Calculated properties

Compound & Space group & System & Theory & Theoretical E$_{gap}$ [eV] & experiment \\
\hline
Ba35GdGe16O4 & Pm, no. 6 & - & HSE & 0.00 & - \\
Mg$_{15}$Ti$_{16}$OsO$_{48}$ & R3 & - & r²SCAN & 1.66 & - \\
akimotoite (magnesium metasilicate) & R-3 & - & HSE & 8.14 & MgSiO3 (enstatite, Pbca): band gap 8.8 eV (300 K, normal-incidence specular reflectance) \\
Cd$_{9}$In$_{14}$GeS$_{32}$ & C2/m & - & HSE & 1.63 & - \\
Ga(SO4)F & C2/c & - & HSE & 6.65 & - \\
Cs$_{2}$LiAlAs$_{2}$ & P-4m2 & - & HSE & 1.13 & - \\
CdGeN2 & Pna21 & - & DD-r²SCANH with spin-orbit coupling & 2.56 & - \\
NaLuP$_{2}$S$_{6}$ & R3 & non-spin-polarized & r²SCAN+rVV10 & 3.01 & - \\
BiMgSbO$_{6}$ & P321 & - & HSE & 2.37 & - \\
CuInGaO$_{4}$ & P2$_{1}$/m & - & HSE & 2.43 & - \\
monoclinic gallium sesquisulfide & - & - & DD-r²SCANH with spin-orbit coupling & 3.52 & band gap 2.8 eV \\
NaLa$_{2}$TaO$_{6}$ & P2$_{1}$/c & - & HSE & 5.75 & - \\
MgZr$_{2}$O$_{5}$ & Cmcm & - & DD-r²SCANH with spin-orbit coupling & 7.37 & - \\
EuGa$_{18}$B$_{5}$ON$_{23}$ & P1 & - & HSE & 1.42 & - \\
NaBa$_{4}$Sb$_{3}$ & Pnma & - & HSE & 0.91 & - \\
ThOs$_{2}$P$_{2}$ & P3$_{2}$21 & - & r²SCAN & 0.48 & - \\
CuHgZnAlTe4 & I-4 & - & HSE06 with spin-orbit coupling & 1.34 & - \\
Rb$_{2}$Zn$_{2}$ZrSeS$_{4}$ & Cmcm & - & HSE & 0.94 & - \\
YScSe3 & Fddd & - & DD-r²SCANH with spin-orbit coupling & 1.64 & - \\
germanium arsenide (GeAs) & C2/m & - & HSE & 1.79 & band gap 0.8 eV (monoclinic layered, single crystal, 77 K, scanning tunnelling spectroscopy) \\
In$_{2}$TeS & R3m & - & HSE & 1.11 & - \\
Mg$_{2}$FeRu(P$_{2}$O$_{7}$)$_{2}$ & P-1 & - & r²SCAN+D4 & 0.56 & - \\
Hg$_{3}$(BF$_{4}$)$_{2}$F$_{4}$ & P-1 & - & HSE06+D3 & 3.73 & - \\
copper iodide (CuI) & Pnma & - & HSE & 2.60 & CuI (F-43m): band gap 2.95 eV (298 K) \\
Ba$_{3}$Nb$_{4}$O$_{12}$ & Im-3m & - & r²SCAN & 0.00 & - \\
CsKBa$_{4}$O$_{5}$ & P2/m & - & r²SCAN+rVV10 & 1.43 & - \\
SbP$_{4}$O$_{12}$ & P-1 & - & HSE & 3.35 & - \\
BiPO4 & P21/m & - & r²SCAN+rVV10 & 4.45 & optical gap 4.2 eV (from a Tauc plot for an indirect gap, at an unstated temperature, by diffuse reflectance, on a powder) \\
molybdenum ditelluride (MoTe$_{2}$) & P-62c & - & r²SCAN+D4 & 1.16 & MoTe2 (2H, P63/mmc): band gap 1.0 eV \\
K$_{2}$PdSiTe$_{4}$ & I4/mcm & - & HSE & 1.57 & - \\
CuPS & Pnma & - & r²SCAN & 0.06 & - \\
ZnGaAlGeP$_{4}$ & I-4 & - & HSE & 1.98 & - \\